{"compound": "Ag6InSi", "space_group": "No. 123", "system": "biaxial ε_∥ = +1.5%, (001) plane", "method": "PET-OMat-S (machine-learned potential)", "cell volume per atom [Å3/atom]": 18}
{"compound": "NaLaAg2Zn2", "space_group": "Cm", "system": "+1.6% uniaxial strain along [010]", "method": "PET-MAD-S 1.6 (machine-learned potential)", "cell volume per atom [Å3/atom]": 22}
{"compound": "TaCo2", "space_group": "Fd-3m", "system": "+0.5% biaxial strain in the (111) plane", "method": "EAM (force field)", "cell volume per atom [Å3/atom]": 13, "experimental value": "unstrained TaCo2 (Fd-3m): volume 12.59 Å³/atom (diffraction)"}
{"compound": "B2NAs", "space_group": "P-6m2", "method": "rev-vdW-DF2", "cell volume per atom [Å3/atom]": 13}
{"compound": "NaCl", "space_group": "P63/mmc", "method": "GGA-PBE", "remark": "doubtful", "cell volume per atom [Å3/atom]": 28, "experimental value": "NaCl (Fm-3m): volume 22.43 Å³/atom (diffraction)"}
{"compound": "ordered Mg0.5Zn0.5O", "space_group": "No. 115", "system": "biaxial ε_∥ = +1.2%, (100) plane", "method": "DFT-LDA", "cell volume per atom [Å3/atom]": 12}
{"compound": "CrF2", "space_group": "No. 136", "method": "GGA-PBE", "remark": "not the ground state", "cell volume per atom [Å3/atom]": 13, "experimental value": "CrF2 (P21/c): volume 12.96 Å³/atom (diffraction)"}
{"compound": "HgCdSTe", "space_group": "No. 156", "system": "+1.5% uniaxial strain parallel to [11-20]", "method": "GGA-PBEsol", "cell volume per atom [Å3/atom]": 30}
{"compound": "ordered ZnS0.8Se0.2", "space_group": "No. 119", "method": "GGA-PBEsol", "cell volume per atom [Å3/atom]": 20}
{"compound": "Sb8Te9", "space_group": "No. 166", "method": "PBE+D3(BJ)", "cell volume per atom [Å3/atom]": 31, "experimental value": "volume 31.85 Å³/atom (293 K, diffraction)"}
{"compound": "PbSnSe2", "space_group": "No. 166", "system": "4 GPa", "method": "GGA-PBEsol", "cell volume per atom [Å3/atom]": 26}
{"compound": "YScBN3", "space_group": "No. 44", "method": "PET-OMat-S (machine-learned potential)", "cell volume per atom [Å3/atom]": 12}
{"compound": "clinosafflorite (CoAs2)", "method": "GGA-PBEsol", "cell volume per atom [Å3/atom]": 15, "experimental value": "volume 15.42 Å³/atom (diffraction)"}
{"compound": "Li2La2PbSi2", "space_group": "No. 36", "method": "GGA-PBEsol", "cell volume per atom [Å3/atom]": 22}
{"compound": "CrTiZrN3", "space_group": "Imm2", "system": "+2% biaxial strain in the (001) plane", "method": "GGA-PBE", "cell volume per atom [Å3/atom]": 11}
{"compound": "ordered Si0.5Ge0.5", "space_group": "No. 156", "method": "DFT-LDA", "cell volume per atom [Å3/atom]": 21}